Computed values

When wurtzite magnesium telluride is calculated with r2SCAN+D3(BJ)-ATM, the computed VBM–CBM gap is 3.24 eV. In experiments on it, the band gap is 3.49 eV (β, wurtzite, direct).
We ran HSE06 on intermetallic TaPt$_2$ (space group No. 71) (under +1.2% shear between [100] and [010]) and found that its computed VBM–CBM gap is 0.00 eV.
We ran r2SCAN+D3(BJ) on Al$_2$CuSe$_3$I (space group No. 8) and found that its computed VBM–CBM gap is 1.60 eV.
We ran HSE06 on the indium gallium aluminum phosphide InGa$_2$AlP$_4$ (space group No. 160) and found that its computed VBM–CBM gap is 2.03 eV.
When Sc4Zn3Al (space group R-3m) is calculated with PBEsol, the computed VBM–CBM gap is 0.00 eV.
We ran LDA on the titanium manganese telluride TiMnTe$_4$ (space group No. 164) and found that its computed VBM–CBM gap is 0.00 eV.
When Sn$_2$HfS$_4$Se$_2$ (space group No. 8) is calculated with PBEsol0, the computed VBM–CBM gap is 1.74 eV.
We ran PBE0-1/3 on SiGe (space group P63mc) and found that its computed VBM–CBM gap is 2.11 eV. Experiment gives Si0.5Ge0.5 (alloy, amorphous) an optical gap of 1.45 eV (film, hydrogenated a-Si,Ge:H, about 50 at.% Ge, glow discharge, Tauc plot).
We ran PBEsol on VP4 (space group C2/c) (-2.4% biaxial strain in the (100) plane) and found that its computed VBM–CBM gap is 0.00 eV.
When GaPS2TeSe (space group P1, #1) (cell parameters taken from AlPS2TeSe) is calculated with PBEsol, the computed VBM–CBM gap is 1.00 eV.
We ran HSE06 on Ti$_2$N$_2$S (space group No. 139) (using the Hf$_2$N$_2$S cell parameters) and found that its computed VBM–CBM gap is 0.99 eV.
We ran HISS+SOC on SnGe$_5$Si$_2$ (space group No. 35) ((001)-plane biaxial strain: +4.5%, cell clamped out of plane) (remark: doubtful) and found that its computed VBM–CBM gap is 0.27 eV.
We ran HSE06 on GaAlN2 (space group Pmmn) (at 8 GPa) and found that its computed VBM–CBM gap is 3.77 eV.
We ran LDA on Nb$_3$Ti$_2$CN$_4$ (space group No. 187) and found that its computed VBM–CBM gap is 0.00 eV.
When the yttrium zinc arsenide YZn$_3$As$_3$ (space group No. 194) (using the YZn$_3$P$_3$ cell parameters) is calculated with SOGGA11, the computed VBM–CBM gap is 0.00 eV.
When the copper tin telluride Cu$_2$SnTe$_3$ (space group No. 44) is calculated with HSE12s (remark: doubtful), the computed VBM–CBM gap is 0.34 eV.
When the copper titanium arsenide Cu$_2$TiAs$_2$ (space group No. 164) is calculated with PBEsol+DMFT, the computed VBM–CBM gap is 0.00 eV.
We ran r2SCAN+rVV10 on RbFeSe2 (space group C2/c) (+1.6% biaxial strain in the (010) plane, other dimensions held) and found that its computed VBM–CBM gap is 1.16 eV.
When Ag$_3$ScAs$_2$O$_8$ (space group No. 12) (4 GPa) is calculated with M06-2X, the computed VBM–CBM gap is 6.12 eV.
When the cesium lithium cadmium sulfide CsLiCdS$_2$ (space group No. 119) is calculated with DSH, the computed VBM–CBM gap is 3.95 eV.
When PtSnS$_2$Se$_2$ (space group No. 12) is calculated with HISS+SOC, the computed VBM–CBM gap is 1.38 eV.
When the calcium gold silicide CaAuSi (space group No. 51) is calculated with rSCAN, the computed VBM–CBM gap is 0.00 eV.
We ran HSE06 on iron monosilicide (FeSi) (space group No. 221) (-2% isotropic strain within the (111) plane) and found that its computed VBM–CBM gap is 0.00 eV. As measured, unstrained FeSi (B20 (ε), P213) has a band gap of 0.05 eV.
We ran SCAN0 on ferroelectric lithium tantalate (space group No. 161) (-1.6% isotropic strain within the (10$\bar{1}$0) plane) and found that its computed VBM–CBM gap is 6.45 eV. In experiments on unstrained LiTaO3 (R3c), the band gap is 4.7 eV.
We ran LDA on intermetallic Cu$_3$Sn (space group No. 139) and found that its computed VBM–CBM gap is 0.00 eV. Experiment gives Cu3Sn (phase not stated) a band gap of 0 eV (a metal, no gap).
We ran HSE06 on intermetallic Lu$_2$Sn (space group No. 194) and found that its computed VBM–CBM gap is 0.00 eV.
When intermetallic Mn$_3$Pt (space group No. 221) is calculated with PBEsol, the computed VBM–CBM gap is 0.00 eV. As measured, Mn3Pt (cubic L1_2, Pm-3m) has a band gap of 0 eV (metallic, no gap).
We ran HSE06 on the lithium thallium chloride LiTlCl$_2$ (space group No. 63) (using the LiTlBr$_2$ cell parameters) and found that its computed VBM–CBM gap is 4.38 eV.
When Hg$_3$MgS$_3$Se (space group No. 160) is calculated with LDA, the computed VBM–CBM gap is 0.00 eV.
When intermetallic LaPt$_3$Al$_2$ (space group No. 191) (under +2.25% shear between [0001] and [11$\bar{2}$0]) is calculated with HSE06, the computed VBM–CBM gap is 0.00 eV.
We ran HISS+SOC on intermetallic Au$_3$Ga$_2$ (space group No. 164) and found that its computed VBM–CBM gap is 0.00 eV.
We ran HSE06 on intermetallic Fe$_4$PtNi (space group No. 65) and found that its computed VBM–CBM gap is 0.00 eV.